PET-OMat-S (machine-learned potential) predicts that orthorhombic FeCoPdMn [Pmmm, No. 47] has a formation energy of 0.00 eV per atom. DFT-PBEsol predicts that hexagonal protactinium nitride [P63/mmc, No. 194] has a formation energy of -1.26 eV per atom. WC gives tetragonal Ba2ZrTiO6 [P4mm, No. 99] (remark: doubtful: it includes the strain energy of another functional's geometry) a formation energy of -3.27 eV per atom. DFT-PBEsol predicts that monoclinic TiNiGeSi [Pm, No. 6] has a formation energy of -0.46 eV per atom. DFT-PBEsol predicts that monoclinic Mo3Mn3IrAu [Pm, No. 6] (remark: doubtful: it includes the strain energy of another functional's geometry) has a formation energy of 0.05 eV per atom. DFT (LDA) predicts that monoclinic zirconium silicate [P21/c, No. 14] (remark: doubtful: it includes the strain energy of another functional's geometry) has a formation energy of -3.35 eV per atom. Experimentally, ZrSiO4 (I41/amd) has a formation enthalpy of -2024 kJ/mol (298 K, NIST-JANAF thermochemical tables). DFT-PBEsol gives InPO4 [I41/amd] a formation energy of -2.08 eV per atom. DFT-PBEsol gives cubic NiPt2 [Fm-3m, No. 225] a formation energy of 0.28 eV per atom. r²SCAN+rVV10 predicts that D022 TiAl3 [I4/mmm] has a formation energy of -0.44 eV per atom. In the lab, TiAl3 (I4/mmm) shows a formation enthalpy of -142.3 kJ/mol (γ). DFT (LDA) gives orthorhombic ordered Zr0.25Ti0.75Si [Pmm2, No. 25] a formation energy of -0.60 eV per atom. DFT-PBE predicts that hexagonal NbCrPb [P-62m, No. 189] (remark: doubtful: it includes the strain energy of another functional's geometry) has a formation energy of 0.57 eV per atom. rev-vdW-DF2 gives rhombohedral Ge3Ga2Te6 [R3m, No. 160] a formation energy of -0.15 eV per atom. SevenNet-l3i5+D3(BJ) (machine-learned potential) gives rhombohedral LuGa2AlO6 [R3, No. 146] a formation energy of -2.64 eV per atom. DFT-PBE gives SrHf3O6 [R32] (remark: doubtful: it includes the strain energy of another functional's geometry) a formation energy of -2.90 eV per atom. SCAN gives hexagonal InBN2 [P-6m2, No. 187] (remark: doubtful: it includes the strain energy of another functional's geometry) a formation energy of 1.15 eV per atom. DFT-PBE gives tetragonal Ca2PdHgO4 [P4/mmm, No. 123] (remark: doubtful: it includes the strain energy of another functional's geometry) a formation energy of -1.42 eV per atom. MACE-MPA-0 (machine-learned potential) gives tetragonal RuCoNi2Si8 [P4mm, No. 99] a formation energy of -0.39 eV per atom. PBE+U gives tetragonal KCa2V3O10 [P4/mmm, No. 123] a formation energy of -2.66 eV per atom. DFT (r2SCAN) gives tetragonal ordered ZnS0.5Se0.5 [P-4m2, No. 115] (remark: doubtful: it includes the strain energy of another functional's geometry) a formation energy of -0.91 eV per atom. DFT-PBEsol gives CdMg2CoO4 [Pm] a formation energy of -1.72 eV per atom. DFT-PBEsol gives rhombohedral bismuth chromite [R32, No. 155] a formation energy of -1.43 eV per atom. DFT-PBE predicts that rhombohedral NiHfO3 [R-3, No. 148] (remark: doubtful) has a formation energy of -2.29 eV per atom. DFT (r2SCAN) gives monoclinic hafnia a formation energy of -3.93 eV per atom. In the lab, it shows a formation enthalpy of -1144.7 kJ/mol (monoclinic, 298 K). MACE-MPA-0 (machine-learned potential) predicts that hexagonal gallium telluride [P63/mmc, No. 194] (remark: doubtful: it includes the strain energy of another functional's geometry) has a formation energy of -0.39 eV per atom. Experiment gives GaTe (C2/m) a formation enthalpy of -0.40421 eV/atom (298 K, calorimetry). DFT-PBE predicts that trigonal Ti2NbAlC2 [P3m1, No. 156] has a formation energy of -0.78 eV per atom. MACE-MPA-0 (machine-learned potential) gives LiIrGa2 [Fm-3m] a formation energy of -0.51 eV per atom. DFT (LDA) predicts that MgPb2Zn3Se6 [P31m] has a formation energy of -0.54 eV per atom. DFT-PBE gives cubic Sr2FeI6 [Fm-3m, No. 225] (remark: doubtful: it includes the strain energy of another functional's geometry) a formation energy of -0.99 eV per atom. DFT (r2SCAN) predicts that GeHfO4 [P21/c] has a formation energy of -2.71 eV per atom. DFT-PBEsol predicts that orthorhombic Hf2TiVSi4 [Pmm2, No. 25] has a formation energy of -0.47 eV per atom. DFT (r2SCAN) gives cubic K2NbBiO6 [Fm-3m, No. 225] (remark: doubtful: it includes the strain energy of another functional's geometry) a formation energy of -1.97 eV per atom. DFT-PBE predicts that monoclinic Ti2TaNbSi8 [Cm, No. 8] (remark: doubtful: it includes the strain energy of another functional's geometry) has a formation energy of -0.44 eV per atom.